Calculated properties

r2SCAN with spin-orbit coupling run on RbHf₂AsS₃ (space group Pm, monoclinic) finished: VB-edge spin splitting Δv from r2SCAN = 20 meV, Rashba parameter at the VBM (r2SCAN) = 0.78 eV Å, proportion of spin along one axis at the top of the valence band (r2SCAN meta-GGA) = 98 %, conduction-band-edge spin splitting calculated with r²SCAN = 6 meV, r2SCAN Rashba coefficient αR at the CBM = 0.38 eV Å
G0W0 from r2SCAN run on KAuSe2 (space group P4/mbm) finished: smallest direct quasiparticle gap from G0W0 on top of r2SCAN = 2.13 eV, smallest vertical gap minus band gap by single-shot GW on r2SCAN orbitals = 0.32 eV
hybrid DFT (HSE06) run on Sc2SeS2 (space group Immm) finished: calculated bandgap = 2.12 eV
Boltzmann equation in PET-OMat, on a structure that the potential relaxed and DFT didn't run on ordered Cs₀.₅RbLi₁.₅Sb (space group R3̄m, rhombohedral), temperature: 300 finished: direction-averaged lattice thermal conductivity at 300 K from the phonon BTE with a machine-learning interatomic potential = 0.54 W/(m·K), MLIP-BTE lattice thermal conductivity κL in the best-conducting direction at 300 K = 0.61 W/(m·K), MLIP-BTE phonon thermal conductivity at 300 K, minimised over all directions = 0.39 W/(m·K), anisotropy factor κ_lat(max)/κ_lat(min) at T = 300 K from the BTE with MLIP force constants = 1.56, isotopically pure mean κL at 300 K (MLIP, BTE) = 0.57 W/(m·K), mean relative phonon linewidth at 300 K (BTE, machine-learning potential) = 7.2 %
hybrid DFT (HSE06) run on TlReO₄ (thallium perrhenate) (space group P2₁, monoclinic) finished: calculated minimum direct band gap = 4.68 eV
derived from r2SCAN and from harmonic phonons (PBEsol) run on TiGe₂O₆ (space group P3̄1m, trigonal) finished: CV per unit volume at 298 K from PBEsol harmonic phonons = 3.11 MJ/(m³·K)
DFT (PBEsol) run on Li₂TbGa (space group Fm3̄m, cubic), temperature: 300, doping: 20 (remark: 4f levels left out) finished: conductivity effective mass at an electron concentration of 10²⁰ cm⁻³ and 300 K = 0.27 m₀, complexity factor (n-type, 10²⁰ carriers/cm³, 300 K) = 9.8, hole conductivity effective mass m*c (p = 10²⁰ cm⁻³, T = 300 K) = 0.35 m₀, complexity factor Nv*K* at a hole doping level of 10²⁰ cm⁻³ and T = 300 K = 4.5
DFT (r2SCAN) run on CsGaO₂ (space group C2/c, monoclinic) finished: atomic volume = 21.6 Å^3/atom
hybrid DFT (HSE06) run on Na₃BN₂ (space group P4₂/mnm, tetragonal) finished: calculated minimum direct band gap = 2.98 eV
r2SCAN+rVV10 run on CaAuBi (space group P6₃mc, hexagonal) finished: calculated density = 9.62 g/cm³, signed distance to the hull of all other phases (positive above) = 38 meV/atom, cohesive energy = 3.61 eV/atom, DOS at the Fermi level = 0.05 per eV per atom
DFT (r2SCAN) run on kieserite-type MgSeO₄·H₂O (space group C2/c, monoclinic) finished: atomic volume = 10.7 Å^3/atom
r2SCAN+rVV10 run on KBO₂ (potassium metaborate) (space group R3̄c, rhombohedral) finished: static dielectric constant ε0 = 5.1
DFT (PBEsol) run on NbNiP8 (space group P-31c), wavelength: 633, thickness: 10 finished: spectrally averaged (400–700 nm) volume-normalised absorption of a small nanosphere in water = 10.7 μm² per μm³, spectrally averaged (700–1350 nm) volume-normalised absorption of a small nanosphere in water = 4.0 μm² per μm³, mean imaginary relative permittivity ε″ due to interband transitions in the 800–2500 nm range = 40.6
hybrid DFT (HSE06) run on kesterite Cu2ZnGeS4 (space group I-4) finished: calculated bandgap = 1.95 eV; vs measured: band gap 1.85 eV (kesterite, direct)
DFT (PBEsol) run on RhSn (space group P63/mmc) finished: calculated density = 9.81 g/cm³, DOS at the Fermi level = 0.37 per eV per atom
DFT (r2SCAN) run on PaRhGa₂ (space group Cmcm, orthorhombic) finished: spin polarization of the current (negative for minority spin) = 0.0 %
r2SCAN+rVV10 run on Sb₃AsO₆ (space group P1̄, triclinic) finished: signed distance to the hull of all other phases (positive above) = 21 meV/atom
r2SCAN+rVV10 run on KSmSe2 (space group R-3m) finished: atomic volume = 29.8 Å^3/atom
hybrid DFT (HSE06) run on half-Heusler YNiSb finished: calculated minimum direct band gap = 1.53 eV, calculated band gap with SOC = 0.39 eV
Boltzmann equation in PET-OMAD, on a structure that the potential relaxed and DFT didn't run on Ba2P7Br (space group P21/m), temperature: 300 finished: direction-averaged lattice thermal conductivity at 300 K from the phonon BTE with a machine-learning interatomic potential = 0.82 W/(m·K), MLIP-BTE lattice thermal conductivity κL in the best-conducting direction at 300 K = 0.87 W/(m·K), MLIP-BTE phonon thermal conductivity at 300 K, minimised over all directions = 0.79 W/(m·K), anisotropy factor κ_lat(max)/κ_lat(min) at T = 300 K from the BTE with MLIP force constants = 1.10, isotopically pure mean κL at 300 K (MLIP, BTE) = 0.83 W/(m·K), mean relative phonon linewidth at 300 K (BTE, machine-learning potential) = 2.7 %
a learned potential, at 300 K with vibrations, on a structure that the potential relaxed and DFT didn't run on Zr3B4C (space group R-3m) finished: volume at 300 K from a machine-learned potential including vibrational effects = 10.92 Å^3/atom
HSE06+D3 run on KNO (space group C2/m, monoclinic) finished: atomic volume = 15.4 Å^3/atom
DFT-LDA run on β-lithium aluminium hydride, compare: structure finished: volume in the local-density approximation = 8.09 Å^3/atom, LDA formation energy = -0.258 eV/atom; vs measured: LiAlH4 (P21/c): volume 11.47 Å³/atom (diffraction); LiAlH4 (monoclinic, P21/c): formation enthalpy -117 kJ/mol (298.15 K)
r2SCAN+rVV10 run on Ta₄VRu₃ (space group P4/mmm, tetragonal) finished: atomic volume = 15.4 Å^3/atom